{"compound": "HfZrTi2Ni4Ge4", "space_group": "Pm", "method": "DFT-LDA", "V/N [Å^3/atom]": 15}
{"compound": "Ge2Si", "space_group": "Cm", "method": "HSE06 hybrid DFT", "V/N [Å^3/atom]": 22}
{"compound": "Rb2TeO3 (rubidium tellurite)", "space_group": "P321", "method": "r2SCAN-L", "V/N [Å^3/atom]": 23, "experiment": "Rb2TeO3 (C2/m): volume 22.73 Å³/atom (diffraction)"}
{"compound": "rock-salt indium phosphide", "method": "HSE06 hybrid DFT", "V/N [Å^3/atom]": 21, "experiment": "InP (F-43m): volume 25.41 Å³/atom (diffraction)"}
{"compound": "Ga3SSe", "space_group": "P2/m", "method": "DFT-LDA", "V/N [Å^3/atom]": 19}
{"compound": "CSi7", "space_group": "Pmm2", "system": "uniaxial strain ∥ [010]: +2.4%", "method": "DFT (PBEsol)", "V/N [Å^3/atom]": 17}
{"compound": "AgMgRbTe2", "space_group": "I-4m2", "method": "SCAN", "V/N [Å^3/atom]": 32}
{"compound": "GeLi2Te4Zn", "space_group": "I-42m", "method": "rev-vdW-DF2", "V/N [Å^3/atom]": 30}
{"compound": "Ba3Sr", "space_group": "Fm-3m", "method": "WC", "V/N [Å^3/atom]": 52}
{"compound": "IrPSb", "space_group": "P2_1/c", "method": "DFT (PBEsol)", "V/N [Å^3/atom]": 18}
{"compound": "SnBi2Se2Te2", "space_group": "R3m", "system": "-1.6% biaxial strain in the (0001) plane", "method": "optB86b-vdW", "V/N [Å^3/atom]": 31}
{"compound": "high-pressure clinoenstatite (magnesium metasilicate)", "space_group": "C2/c", "method": "rigid-ion Morse (force field)", "V/N [Å^3/atom]": 11, "experiment": "MgSiO3 (Pbca): volume 10.39 Å³/atom (diffraction)"}
{"compound": "AuCsO8Se2", "space_group": "P-1", "method": "DFT (PBEsol)", "V/N [Å^3/atom]": 18}
{"compound": "Au3Sr", "space_group": "R-3m", "method": "PET-OMat-S (machine-learned potential)", "V/N [Å^3/atom]": 25}
{"compound": "anatase titanium dioxide", "method": "vdW-DF-cx", "V/N [Å^3/atom]": 11, "experiment": "volume 11.37 Å³/atom (298 K, diffraction)"}
{"compound": "Ga2LaY", "space_group": "P4/mmm", "method": "HISS", "V/N [Å^3/atom]": 25}
{"compound": "Ag2Al3Sc", "space_group": "P6/mmm", "method": "r2SCAN-L", "V/N [Å^3/atom]": 18}
{"compound": "KScSe2", "space_group": "R-3m", "method": "mBEEF", "V/N [Å^3/atom]": 27}
{"compound": "LiInTe2", "space_group": "P-3m1", "method": "MACE-MPA-0 (machine-learned potential)", "V/N [Å^3/atom]": 27}
{"compound": "KNaC2N2", "space_group": "Pmc21", "method": "DFT (PBEsol)", "V/N [Å^3/atom]": 32}
{"compound": "Cd5S4Se", "space_group": "R3m", "system": "P = 4 GPa", "method": "DFT (PBEsol)", "V/N [Å^3/atom]": 24}
{"compound": "K2Po (potassium polonide)", "space_group": "I4/mmm", "method": "DFT (PBEsol)", "V/N [Å^3/atom]": 47}
{"compound": "Ba2MgOSr", "space_group": "P4/mmm", "method": "DFT-LDA", "V/N [Å^3/atom]": 31}
{"compound": "ZnSiN2 (zinc silicon nitride)", "space_group": "R3m", "system": "P = 9 GPa", "method": "r2SCAN+D4", "V/N [Å^3/atom]": 10}
{"compound": "Hf2OTi2", "space_group": "P4/mmm", "method": "HSE06 hybrid DFT", "V/N [Å^3/atom]": 16}
{"compound": "Pd2Ta", "space_group": "Immm", "method": "PET-OMat-S (machine-learned potential)", "V/N [Å^3/atom]": 16, "experiment": "volume 15.36 Å³/atom (diffraction)"}
{"compound": "AsBaK", "space_group": "P6_3/mmc", "method": "PET-OMat-S (machine-learned potential)", "V/N [Å^3/atom]": 34}
{"compound": "Ca2LaNbO6", "space_group": "C2/m", "method": "vdW-DF2", "V/N [Å^3/atom]": 15}
{"compound": "CMoN2Nb2", "space_group": "Amm2", "method": "DFT-LDA", "V/N [Å^3/atom]": 10}
{"compound": "HfPdSb3Ta", "space_group": "I2_12_12_1", "method": "HSE06 hybrid DFT", "V/N [Å^3/atom]": 21}
{"compound": "Si3CSn2", "space_group": "Imm2", "method": "r2SCAN meta-GGA", "V/N [Å^3/atom]": 21}
{"compound": "Cl4CsGeRb", "space_group": "I4mm", "system": "uniaxial strain ∥ [110]: -1%", "method": "HSE06 hybrid DFT", "V/N [Å^3/atom]": 34}